Calculated properties

Cd2PI (I-42d) was studied in r2SCAN+rVV10, where its cell volume per atom equals 32 A^3/atom. Within r2SCAN+rVV10, monoclinic Y2C2HCl (Cm) is found to have a cell volume per atom of 16 A^3/atom. Within r2SCAN+rVV10, monoclinic PdCaSi (P2_1/c) is found to have a cell volume per atom of 19 A^3/atom. Within r²SCAN, triclinic Na2KB3O6 (P-1) is found to have a cell volume per atom of 12 A^3/atom. Within r²SCAN, monoclinic Nb3MgLiO9 (Cc) is found to have a cell volume per atom of 12 A^3/atom. Within r²SCAN, tetragonal RaLiCl3 (I4/mcm) is found to have a cell volume per atom of 24 A^3/atom. Within r²SCAN, rhombohedral Co3ThB (R-3m) is found to have a cell volume per atom of 13 A^3/atom. C14 Os2Sc was studied in r²SCAN, where its cell volume per atom equals 17 A^3/atom. cubic PbHgMg (F-43m) was studied in r²SCAN, where its cell volume per atom equals 28 A^3/atom. LiBaAlSb2 (I-4m2) was studied in r²SCAN, where its cell volume per atom equals 28 A^3/atom. LiCaCl3 (C2/m) was studied in r²SCAN, where its cell volume per atom equals 25 A^3/atom. Within r2SCAN+D4, CdCN2 (R-3m) is found to have a cell volume per atom of 13 A^3/atom. Experiment gives it a volume of 13.10 Å³/atom (diffraction).